When ScBi2FeO6 [R3] (+2.4% uniaxial strain along [0001], other dimensions held) is calculated with PBEsol, the total magnetic moment per atom is 0.50 μB/atom. We ran PBEsol on Pb3Sn2S7 [I4/mmm, no. 139] and found that its volume per atom is 24.1 Å³/atom. We ran LAK on Ga2Sb2S3Te3 [Cm, no. 8] (remark: doubtful: it includes the strain energy of another functional's geometry) and found that its ΔHf is -0.31 eV per atom. When Be3HgO4 [I-42m] is calculated with PBE+D3(BJ), the volume per atom is 9.0 Å³/atom. We ran optB88-vdW on monoclinic Nb6C5 [C2/m] (+2.4% biaxial strain in the (001) plane) and found that its D(E) averaged from about 0.4 eV below to about 0.4 eV above EF is 0.357 states/eV per atom. When ZrCuHg2 [F-43m] (+3% biaxial strain in the (001) plane, other dimensions held) is calculated with r2SCAN, the average nearest-neighbor distance is 2.956 angstrom, the shortest center-to-vertex distance in the Zr coordination polyhedron is 2.956 angstrom and the maximum first-shell bond length around zirconium is 2.956 angstrom. When Pb6OTe5 [C2/m, no. 12] ((001) plane strained biaxially by -1.2%) is calculated with PBE, the maximum first-shell bond length around oxygen is 2.322 angstrom and the relative change in the (001) interplanar spacing is 0.667 %. When K2Hg3Ge2Te8 [C2, no. 5] is calculated with r²SCAN+D3(BJ), the theoretical lowest direct bandgap is 0.892 eV. When Co3S4 [Fd-3m] (+0.8% uniaxial strain along [001]) is calculated with RPBE, the theoretical electronic band gap is 0.00 eV. In the lab, unstrained NiAl (Pm-3m) shows a volume of 11.96 Å³/atom (diffraction). We ran MACE-MPA-0 (machine-learned potential) on B2 NiAl ((001) plane strained biaxially by +1.5%) and found that its volume per atom is 12.1 Å³/atom. When Li3VO4 [Pnma] (-1.5% uniaxial strain along [001]) is calculated with PBEsol, the strain energy is 0.528 meV/atom and the uniaxial stress (tension positive) is -0.752 GPa. We ran PET-OMat-S (machine-learned potential) on Ti3VSi8 [Amm2, no. 38] and found that its volume per atom is 14.0 Å³/atom.